First-principles data

Task: estimate the HSE06@PBE result for SnCdO2 (space group P4mm) (at 3 GPa).
Answer: theoretical band gap 0.81 eV

Task: estimate the DFT (PBEsol) result for iron diantimonide (space group Pnnm, no. 58) (-2.25% biaxial (010) strain at constant perpendicular cell length).
Answer: theoretical band gap 0.00 eV
Experimentally, unstrained FeSb2 (Pnnm) has a band gap of 0.05 eV.

Task: estimate the PBE+D3(BJ) result for CuCa$_{2}$ (space group Pnma, no. 62).
Answer: theoretical band gap 0.00 eV

Task: estimate the HSE06@PBE result for Mg$_{5}$CdTe$_{6}$ (space group C2, no. 5) (uniaxial [010] strain of +2%, laterally clamped).
Answer: theoretical band gap 0.96 eV

Task: estimate the HSE06@PBE result for cubic SrSnO3 (space group Pm-3m) (-2% uniaxial strain along [001]).
Answer: theoretical band gap 2.85 eV
In experiments on unstrained SrSnO3 (perovskite, Pnma), the optical gap is 4.06 eV.

Task: estimate the hybrid DFT (HSE06) result for In2PI (space group P-6m2).
Answer: theoretical band gap 1.26 eV

Q: What does GW (G₀W₀@PBE) give for In$_{2}$PAs (space group P3m1, no. 156) (uniaxial [0001] strain of -1.5%, laterally clamped)?
A: The theoretical band gap is 0.72 eV.

Q: What does DFT (PBEsol) give for Al$_{2}$ScYN$_{4}$ (space group P2/m, no. 10)?
A: The theoretical band gap is 0.54 eV.

Q: What does hybrid DFT (HSE06) give for alpha-quartz silicon(IV) oxide (space group P3$_{1}$21, no. 152) (-2% (0001) biaxial strain)?
A: The theoretical band gap is 7.79 eV.
As measured, unstrained SiO2 (quartz, P3121) has a band gap of 9.0 eV (approximate).

Task: estimate the DFT (PBEsol) result for scandium oxide fluoride (space group R$\bar{3}$m, no. 166).
Answer: theoretical band gap 4.38 eV

Q: What does WC give for Ba2CaOsO6 (space group Fm-3m) (+1% biaxial strain in the (111) plane, other dimensions held) (remark: not the ground state)?
A: The theoretical band gap is 0.00 eV.

Task: estimate the PBE0 result for PbGePAs (space group R3m, no. 160).
Answer: theoretical band gap 1.54 eV

Q: What does PBE0 give for zinc carbonate (ZnCO3) (space group R-3c) (using the MnCO3 cell parameters)?
A: The theoretical band gap is 6.14 eV.

Task: estimate the HSE06@PBE result for Al8P7As (space group Cm).
Answer: theoretical band gap 1.18 eV

Task: estimate the DFT (PBE) result for Ga$_{3}$In$_{3}$N$_{4}$As$_{2}$ (space group P3m1, no. 156) (-0.5% (10$\bar{1}$0) biaxial strain).
Answer: theoretical band gap 0.00 eV

Q: What does RPBE give for HfTiZr2O8 (space group Immm)?
A: The theoretical band gap is 2.48 eV.

Q: What does HSE06@PBE give for lutetium disilicate (space group C2/m, no. 12)?
A: The theoretical band gap is 6.62 eV.
In experiments on it, the optical gap is 7.15 eV (10 K, exciton peak in synchrotron VUV luminescence excitation).

Q: What does PW91 give for CdSiCS (space group P3m1, no. 156) (under uniaxial strain of -1.5% in the [0001] direction)?
A: The theoretical band gap is 0.86 eV.

Task: estimate the hybrid DFT (HSE06) result for Rb2PtI6 (space group Fm-3m) (-1.5% biaxial strain in the (001) plane).
Answer: theoretical band gap 1.05 eV
In the lab, unstrained Rb2PtI6 (Fm-3m) shows an optical gap of 1.33 eV (powder).

Task: estimate the DFT (LDA) result for NbHfC$_{2}$ (space group P4/mmm, no. 123) (+4.5% biaxial (001) strain at constant perpendicular cell length).
Answer: theoretical band gap 0.00 eV

Task: estimate the GW (G₀W₀@PBE) result for LaH$_{2}$F (space group P6/mmm, no. 191) (under uniaxial strain of +2% in the [11$\bar{2}$0] direction).
Answer: theoretical band gap 3.58 eV

Task: estimate the DFT (PBE) result for Ge$_{3}$Hf$_{3}$N$_{8}$ (space group P$\bar{6}$, no. 174).
Answer: theoretical band gap 1.65 eV

Q: What does DFT (PBE) give for Nb$_{5}$TaTiN$_{7}$ (space group I4mm, no. 107)?
A: The theoretical band gap is 0.00 eV.

Q: What does DFT (PBEsol) give for Mg2Nb (space group Fddd)?
A: The theoretical band gap is 0.00 eV.
In experiments on Mg2Nb (phase not stated), the band gap is 0 eV (a metal, no gap).

Task: estimate the DFT (PBEsol) result for Zr$_{2}$Pb$_{2}$N$_{3}$F$_{3}$ (space group Pmmm, no. 47).
Answer: theoretical band gap 0.00 eV

Q: What does PBE0@PBE give for AlGaO$_{3}$ (space group R3, no. 146) (constrained to the InAlO$_{3}$ lattice)?
A: The theoretical band gap is 4.85 eV.
As measured, AlGaO3 (alloy, R-3c) has a band gap of 6.45 eV (film, XPS energy-loss onset).

Task: estimate the DFT (r2SCAN) result for PbCoH$_{3}$ (space group Cmcm, no. 63) (external pressure of 2 GPa).
Answer: theoretical band gap 0.00 eV

Task: estimate the DFT (PBE) result for TaNb2W4Al (space group P4/mmm) (+3.6% biaxial strain in the (110) plane).
Answer: theoretical band gap 0.00 eV

Q: What does DFT (PBEsol) give for AlIn$_{2}$P$_{2}$As (space group P3m1, no. 156)?
A: The theoretical band gap is 0.63 eV.

Q: What does DFT (PBEsol) give for Ba3Zr2TiO9 (space group P4/mmm)?
A: The theoretical band gap is 1.84 eV.

Task: estimate the RPBE result for a 2D sheet of chromic iodide.
Answer: theoretical band gap 1.14 eV

Q: What does DFT (PBE) give for Zr$_{3}$HfO$_{8}$ (space group P$\bar{4}$m2, no. 115)?
A: The theoretical band gap is 3.90 eV.